Computed values

r2SCAN predicts that LaYNi$_4$In$_2$ [#187] has a unit-cell edge length a of 4.402 Å, a length of lattice vector c of 8.955 Å, a theoretical density of 7.647 g/cc and a mean nearest-neighbour distance of 2.650 Å.
LAK predicts that Nb$_3$In [#63] (remark: doubtful: it includes the strain energy of another functional's geometry) has a structural energy difference relative to the P4/mmm form of 6.61 meV per atom.
HSE06 predicts that tetragonal PbTiO$_3$ [#99] (+4.5% biaxial strain in the (110) plane) has a mean atomic volume of 14.5 A^3/atom. In experiments on unstrained PbTiO3 (P4mm), the volume is 12.62 Å³/atom (298 K, diffraction).
AM05 predicts that TiNiCuSi2 [I-4m2] has a mean atomic volume of 12.9 A^3/atom.
PBEsol gives Cu2CdSiS4 [Pmn21] (at 2.5 GPa) (remark: doubtful) a mean clamped-ion dielectric constant of 7.814 and a zero-frequency electronic refractive index (directional average) of 2.795.
PET-OMAD-S (machine-learned potential) gives MgTiRhTl [#216] a bulk modulus K of 124 GPa.
PBEsol gives CdHgSeTe [Pm] (-1.6% uniaxial strain along [001]) a mean atomic volume of 31.2 A^3/atom.
r²SCAN+D3(BJ) gives Hf$_2$TiS$_2$Se$_4$ [#156] (-1.5% biaxial strain in the (0001) plane) a mean atomic volume of 22.6 A^3/atom.
r2SCAN gives SiS$_2$ [#72] a mean atomic volume of 24.6 A^3/atom. Measurements on SiS2 (I-42d) find a volume of 21.34 Å³/atom (diffraction).
PBEsol predicts that Cu$_2$CdI$_4$ [#111] has a bulk modulus K of 24 GPa.
PBEsol gives Cu$_8$SeO$_3$ [#216] (remark: doubtful) a mean clamped-ion dielectric constant of 9.451 and a zero-frequency electronic refractive index (directional average) of 3.074.
r²SCAN+rVV10 predicts that PdPt$_2$Al$_3$ [#123] (on the lattice of PdNi2Al3) has a DOS near E$_F$ (about ±0.2 eV) of 0.279 states/eV per atom.